Computed values

EuAgAl₃ [I4mm] by PET-OMat-S (machine-learned potential) → bulk modulus 62 GPa
Mg2GeO4 [I-42d] by rigid-ion Morse (force field) → bulk modulus 104 GPa [expt.: Mg2GeO4 (Pnma): bulk modulus = 124.6 GPa (powder, synchrotron XRD in a diamond-anvil cell)]
cubic CaSiO3 perovskite [Pm-3m] by AFQMC → bulk modulus 248 GPa [expt.: bulk modulus = 236 GPa (perovskite, X-ray diffraction compression)]
CsGaCl3 [Pm-3m], started as P1 by SevenNet-0 (machine-learned potential) → bulk modulus 27 GPa
CsScSSe [R3m] by DFT-LDA → bulk modulus 53 GPa
W₃MoMn₈ [P3m1] by MACE-MPA-0 (machine-learned potential) → bulk modulus 220 GPa
UAsSe [P4/nmm] by MACE-MPA-0 (machine-learned potential) → bulk modulus 82 GPa [expt.: bulk modulus = 99 GPa]
Sr₃HfMn₂O₉ [P-3m1] by SevenNet-l3i5 (machine-learned potential) → bulk modulus 133 GPa
Er₃GaO [Pm-3m] by MACE-MPA-0 (machine-learned potential) → bulk modulus 88 GPa
GaVO4 [C2/m] by PET-OMat-S (machine-learned potential) → bulk modulus 127 GPa
TiPd₂In [P4/mmm] by MACE-MPA-0 (machine-learned potential) → bulk modulus 105 GPa
Y₂LuZn₆Al₆ [Fmmm] by PET-OMat-S (machine-learned potential) → bulk modulus 80 GPa